Within rev-vdW-DF2+SOC, Ti3Co4Al (P4/mmm) is found to have a N(E) within ~0.2 eV of E$_{F}$ of 0.828 states/eV per atom, a largest on-site spin moment of 0.716 μB and a magnitude of the largest atomic orbital magnetic moment of 0.024 μB. monoclinic W$_{2}$S$_{3}$Se (Cm) (+1.2% equibiaxial strain in (100)) was studied in SevenNet-0+D3(BJ) (machine-learned potential), where its E$_{strain}$ equals 4.095 meV per atom and its average in-plane stress (tensile positive) equals 2.991 GPa. orthorhombic PbZn$_{4}$S$_{3}$Se$_{2}$ (Imm2) was studied in r2SCAN+rVV10 (remark: doubtful), where its electron band mass equals 0.74 m₀. Within PET-OMat-S (machine-learned potential), tetragonal intermetallic Re$_{3}$Pt$_{12}$Ni (P4/mmm) is found to have a heat of formation of 0.0 eV per atom. Pt2Se3 (Cmcm) was studied in LDA, where its calculated band gap equals 0.0 eV. Within r2SCAN, tetragonal AgCuZnGeTe$_{4}$ (I$\bar{4}$) (-2% equibiaxial strain in (001)) is found to have a length of lattice vector a of 6.006 Å, a c lattice constant of 12.58 Å, a crystal density of 5.997 g/cm3, a mean nearest-neighbor separation of 2.598 Å, a minimum distance from Cu to its nearest neighbors of 2.552 Å and a first-shell Cu bond distance (max.) of 2.552 Å. Within r2SCAN, Mn3PdNi4 (Pmm2) (remark: not the ground state) is found to have a calculated band gap of 0.0 eV. tetragonal intermetallic ScPt$_{5}$In$_{2}$ (I4/mmm) (+1.5% equibiaxial strain in (001)) was studied in PET-OMAD-S (machine-learned potential), where its E$_{strain}$ equals 4.100 meV per atom and its average in-plane stress (tensile positive) equals 2.537 GPa. trigonal intermetallic Ni$_{2}$Pd$_{4}$Cu$_{3}$In$_{3}$ (P3m1) was studied in PBEsol, where its N(E) within ~0.4 eV of E$_{F}$ equals 0.556 states/eV per atom. Within EAM (force field), CoAu6 (R-3m) is found to have a stiffness matrix element C44 of 26.78 GPa and a Poisson's ratio (Voigt–Reuss–Hill average) of 0.412. Within PBEsol, CsRbCu4Cl4I2 (Pm) is found to have an electron band mass of 0.37 m₀. BiF3 (Cmcm) was studied in r2SCAN+D3(BJ) (remark: doubtful: two programs disagree under rev-vdW-DF2), where its mean atomic volume equals 13 Å³ per atom. Experiment gives BiF3 (Fm-3m) a volume of 12.09 Å³/atom (295 K, diffraction). Within SCAN, monoclinic tantalum niobium vanadium oxide Ta$_{2}$NbVO$_{10}$ (Cm) (remark: doubtful) is found to have an electron band mass of 0.70 m₀. Within MS-B86bl, Ti5Mo3 (P4/mmm) (-2.25% uniaxial strain along [001]) is found to have a N(E) within ~0.2 eV of E$_{F}$ of 1.529 states/eV per atom. Within PBEsol+DMFT, tetragonal MnGe$_{2}$SeTe$_{2}$ (I4/mmm) (remark: not the ground state) is found to have a calculated band gap of 0.5 eV. chalcopyrite copper gallium sulfide (I$\bar{4}$2d) was studied in PBEsol, where its directionally averaged hole effective mass (harmonic mean) equals 0.315 m₀. Measurements on it find a hole mass of 0.69 m_e (chalcopyrite).